r2SCAN+rVV10 run on ZrSi4C3Ge2 [Imm2] finished: calculated band gap Eg = 0.00 eV
DFT-HSE06 run on scandium trifluoride [P63/mmc] finished: calculated band gap Eg = 7.20 eV
DFT (LDA) run on niobium trisulfide-I finished: calculated band gap Eg = 0.27 eV; vs experiment: band gap 1.0 eV (photoconduction edge)
HSEsol run on La2BiAs (lanthanum bismuth arsenide) [P4/mmm] finished: calculated band gap Eg = 0.00 eV
DFT-r2SCAN run on Cs2InBr4Cl [I4mm] finished: calculated band gap Eg = 3.09 eV
evGW@r2SCAN run on chalcopyrite zinc germanium arsenide [I-42d] finished: calculated band gap Eg = 1.22 eV; vs experiment: band gap 1.15 eV (chalcopyrite, 300 K)
DFT-PBEsol run on carbon dioxide [Pbcn] finished: calculated band gap Eg = 6.81 eV
DFT-r2SCAN run on Ag2MnSeO6 [R3], in the unit cell of Ag2MnTeO6 (remark: doubtful: two programs disagree under PBEsol) finished: calculated band gap Eg = 0.63 eV
evGW0@r2SCAN run on rock-salt yttrium mononitride, -1.5% (111) biaxial strain finished: calculated band gap Eg = 0.79 eV; vs experiment: unstrained YN (Fm-3m): band gap 1.5 eV
DSH run on C22H12N2O2S [P-1], P = 4 GPa finished: calculated band gap Eg = 1.59 eV
DFT (LDA) run on Na2Al2As3 (sodium aluminum arsenide) [P21/c], -1.2% (010) biaxial strain finished: calculated band gap Eg = 1.10 eV
HSE06@PBE run on ordered Ga0.75Al0.25N [P3m1], uniaxially strained by -0.8% along [0001] finished: calculated band gap Eg = 3.65 eV; vs experiment: Ga0.75Al0.25N (alloy): optical gap 4.2 eV (film, nanostructure, 10 K, approximate absorption edge, waveguide layer in GaN quantum dot heterostructure, photoluminescence excitation)
DFT-HSE06 run on Ge2Bi2S5 [P-3m1], P-3m1 site ordering, fraction of unlike pairs = 29% finished: calculated band gap Eg = 0.99 eV
DFT-HSE06 run on MnGe2O5 [P-1] (remark: not the ground state) finished: calculated band gap Eg = 2.78 eV
DFT-HSE06 run on Ba2CaRuSe6 (barium calcium ruthenium selenide) [I4/m] (remark: doubtful) finished: calculated band gap Eg = 0.93 eV
DFT-PBEsol run on Al-Co compound Al3Co [Immm] finished: calculated band gap Eg = 0.00 eV
N12 run on CaAl2P2 (calcium aluminum phosphide) [R-3m] (remark: doubtful: the gap is so narrow that the bands may be crossed or inverted) finished: calculated band gap Eg = 0.08 eV
DFT-PBEsol run on ordered Hf0.5Ti1.5CoAu [Cm], P = 5 GPa finished: calculated band gap Eg = 0.00 eV
DFT-HSE06 run on Rb2GeClBr5 [I4mm], +2.4% (001) biaxial strain finished: calculated band gap Eg = 2.27 eV
HSE06+D3(BJ) run on C10H12N2O8S2 [P-1], at 2 GPa finished: calculated band gap Eg = 5.02 eV
N12-SX run on CsTlMg2Sb2 (cesium thallium magnesium antimonide) [P-3m1] finished: calculated band gap Eg = 0.49 eV
OFR2 run on Ba2AlBiO6 (barium aluminum bismuth oxide) [Fm-3m] finished: calculated band gap Eg = 0.00 eV
MS-PBEl run on NpIr2Si2 (neptunium iridium silicide) [P4/nmm], uniaxially strained by +0.75% along [001] (remark: not the ground state) finished: calculated band gap Eg = 0.00 eV
DFT-HSE06 run on ordered Mg0.5Zn0.5SnP2O8 [C2/m], +1.5% (001) biaxial strain finished: calculated band gap Eg = 4.66 eV
DFT-r2SCAN run on CdSnBr6 (cadmium tin bromide) [R-3] finished: calculated band gap Eg = 1.38 eV
optPBE-vdW run on Ti-Nb compound TiNb4 [I4/m] finished: calculated band gap Eg = 0.00 eV
r2SCANh run on Be2SnGeSb4 [I-4] finished: calculated band gap Eg = 0.60 eV
HSE06@PBE run on HfPbSi2O8 [P3] finished: calculated band gap Eg = 3.57 eV
DFT-HSE06 run on Na2H4InO4Cl [P4/nmm] finished: calculated band gap Eg = 5.20 eV
HISS+SOC run on Zr-Ti-Sn-Pb compound Zr3Ti3Sn2Pb [P-62m] finished: calculated band gap Eg = 0.00 eV
r2SCAN+rVV10 run on AgSnGaF6 (silver tin gallium fluoride) [P3], -1.5% (0001) biaxial strain finished: calculated band gap Eg = 4.10 eV
DFT-PBEsol run on Nb5Ta4Co [P4/mmm], on the lattice of Nb5Mo4Co finished: calculated band gap Eg = 0.00 eV